According to revPBE+D3(BJ), w-boron nitride (P63mc) has a directionally averaged hole effective mass (harmonic mean) of 0.693 m0.
In experiments on Sr2PdO3 (Immm), the volume is 15.05 Å³/atom (diffraction). According to r2SCAN, Sr2PdO3 (Immm) has an atomic volume of 15.1 Å3/atom.
According to PET-OMAD-S (machine-learned potential), ordered Ta0.75Nb0.25P (C2) has a transverse sound velocity vt of the polycrystalline aggregate of 3.213 km s⁻¹ and a Debye temperature from elastic constants of 427.3 K.
According to r2SCAN, LaAuGe (P63mc) (-1.5% (0001) biaxial strain) (remark: doubtful) has a density of electronic states g(E) within roughly 0.2 eV on either side of the Fermi level of 0.286 states/eV per atom.
At the LDA level, LaZn (Pm-3m) (under an applied pressure of 4 GPa) shows a density of electronic states g(E) within roughly 0.2 eV on either side of the Fermi level of 0.925 states/eV per atom and a mean Fermi velocity ⟨vF⟩ of 4.911 10⁵ m/s.
Experimentally, unstrained CsF (Fm-3m) has a band gap of 9.9 eV. According to GW (G₀W₀@PBEsol), rocksalt caesium fluoride (-3% (001) biaxial strain) has a theoretical Eg of 8.32 eV.
When Sn (I41/amd) is measured, the highest zone-centre phonon is 125.1 cm⁻¹ (beta-Sn, body-centred tetragonal, 300 K, Raman scattering). At the MACE-MPA-0 (machine-learned potential) level, β-Sn (I41/amd) (remark: without LO-TO splitting) shows a highest-frequency Γ mode without LO–TO splitting of 109 1/cm.
At the SevenNet-0 (machine-learned potential) level, CaZnO2 (I41/amd) shows an elastic tensor component C44 of 40.04 GPa, a Poisson's ratio from the Hill-averaged bulk and shear moduli of 0.321, a longitudinal wave velocity of the polycrystalline aggregate of 6.243 km s⁻¹, a transverse sound velocity vt of the polycrystalline aggregate of 3.202 km s⁻¹ and a Debye temperature from elastic constants of 464.5 K.
At the PBE level, ordered Si0.5Sn0.5 (P-6m2) (+1.5% (0001) biaxial strain) shows an atomic volume of 28.9 Å3/atom.
According to PBEsol, NbVN2 (P-6m2) has a theoretical Eg of 0.00 eV.
According to MACE-MPA-0 (machine-learned potential), NbCo2Al (P4/mmm) has an elastic tensor component C44 of 87.46 GPa, a Poisson's ratio from the Hill-averaged bulk and shear moduli of 0.311, a longitudinal wave velocity of the polycrystalline aggregate of 6.483 km s⁻¹, a transverse sound velocity vt of the polycrystalline aggregate of 3.394 km s⁻¹ and a Debye temperature from elastic constants of 480.3 K.
At the PBE+D3(BJ) level, berndtite (stannic sulfide) (P-3m1) (-0.5% (0001) biaxial strain) shows an atomic volume of 22.4 Å3/atom.
According to LDA (VWN), Ti3BPb (Pm-3m) has a density of electronic states g(E) within roughly 0.2 eV on either side of the Fermi level of 0.762 states/eV per atom.
Measurements on SnAu5 (R32) find a volume of 17.88 Å³/atom (diffraction). According to PET-OMat-S (machine-learned potential), SnAu5 (F-43m) has an atomic volume of 20.3 Å3/atom.
In the lab, unstrained CaTe (Fm-3m) shows a volume of 31.93 Å³/atom (diffraction). According to PET-OMat-S (machine-learned potential), B1 calcium monotelluride (+1% (001) biaxial strain) has an atomic volume of 33.3 Å3/atom.
At the PBE level, ordered Sr0.25Ca0.75S (Pm-3m) shows a heat of formation of -2.14 eV per atom.